First-principles data

B3PW91 predicts that Hf2Zr2Se7Te (Pm) (ε_[100] = -1.5%, uniaxial) has a computed minimum vertical band gap of 0.921 eV.
r2SCAN+rVV10 gives NbCu7 (Fm-3m) a net magnetic moment μ of 0.23 μB per atom.
GGA-PBEsol gives Pb2Sn2STe3 (P4mm) (remark: doubtful: the gap is so narrow that the bands may be crossed or inverted) a computed minimum vertical band gap of 0.083 eV.
DFT-LDA predicts that C3H7NO2 (P-1) (under 2 GPa) has a computed minimum vertical band gap of 5.491 eV.
GLLB-SC gives GaAlP2 (P3m1) (-1% biaxial strain in the (0001) plane) an average electron effective mass of 0.29 m_0.
GGA-PBEsol predicts that Co2PdGeSi2 (P4/mmm) (under 12 GPa) has a density of electronic states g(E) within roughly 0.2 eV on either side of the Fermi level of 0.650 states/eV per atom, a degree of spin polarisation around EF of -35.42 % and a largest local magnetic moment (spin contribution) of 0.440 μ_B.
HISS gives WHf2Se3Te3 (Cm) (under 4 GPa) a computed band gap of 0.00 eV.
DFT-LDA predicts that InGa2S4 (Pm) has a density of electronic states g(E) within roughly 0.4 eV on either side of the Fermi level of 0.167 states/eV per atom.
HSE06 hybrid DFT gives GdNi4In (F-43m) (remark: doubtful) a net magnetic moment μ of 0.89 μB per atom. Experimentally, it has a saturation moment per atom of 1.15 μB (powder, 2 K, SQUID magnetometry).
optPBE-vdW predicts that UIr (P2_1/c) (ε_[010] = +4.5%, uniaxial) has a net magnetic moment μ of 0.71 μB per atom. When unstrained UIr (P21/c) is measured, the net moment is 0.25 μB/atom.
PET-OMat-S (machine-learned potential) gives CaRuC (P4/nmm) a single-crystal elastic constant C44 of 11.37 GPa and a Poisson's ratio (Voigt–Reuss–Hill average) of 0.264.
r2SCAN meta-GGA gives Y3PSb2 (P-3m1) (+1.5% biaxial strain in the (0001) plane) an out-of-plane strain normal to (0001) of -1.232 %.
vdW-DF3-opt1 gives Ru3CoAl4 (I4/mmm) (biaxially strained by +1% in the (110) plane) a computed band gap of 0.00 eV.
QSGW predicts that Cd2GaBiO6 (R3) has a computed minimum vertical band gap of 2.141 eV.
vdW-DF3-opt2 predicts that Te3Se4 (C2/m) (at 4.5 GPa) (remark: doubtful: it relaxed to a cell whose proportions differ from the given one's by over 8%) has a volume of 25.3 Å3/atom.
LAK predicts that V2TeSe6 (P-31m) has a density of electronic states g(E) within roughly 0.2 eV on either side of the Fermi level of 0.997 states/eV per atom, a degree of spin polarisation around EF of 84.53 % and a largest local magnetic moment (spin contribution) of 1.605 μ_B.
SevenNet-l3i5 (machine-learned potential) predicts that AsInO3 (Pnma) has a K0 of 100 GPa.
SevenNet-0+D3(BJ) (machine-learned potential) gives Zn4S2SeTe (P3m1) (ε_[0001] = -1%, uniaxial) a volume of 22.3 Å3/atom.
GGA-PBEsol predicts that Fe4InGaN2 (P-6m2) has a volume of 11.0 Å3/atom.
PET-OMat-S (machine-learned potential) predicts that Mg2Pd2Ga (Immm) has a K0 of 81 GPa.
GGA-PBEsol predicts that MgNb5O12 (C2) (remark: doubtful: a missing or small moment may come from starting with too little spin, or none) has a computed band gap of 0.00 eV.
r2SCAN+rVV10 predicts that Ru2GeSi (P2_1) (biaxially strained by -1.2% in the (010) plane) has an E_strain of 3.606 meV per atom and an avg. in-plane stress (+ = tension) of -3.571 GPa.
HSE06 hybrid DFT gives Mn3Fe2Pd (P3m1) (at the lattice parameters of Mn3Fe2Ni) a computed band gap of 0.00 eV.
EAM (force field) gives Co4AgCu (Amm2) a Hill shear modulus of 46.45 GPa, a Young's modulus E in the Hill approximation of 126.0 GPa, a Poisson's ratio (Voigt–Reuss–Hill average) of 0.356, a polycrystalline longitudinal sound velocity of 4.788 km s⁻¹, a polycrystalline shear wave velocity of 2.261 km s⁻¹ and a Debye temperature ΘD from the average sound velocity of 327.3 K.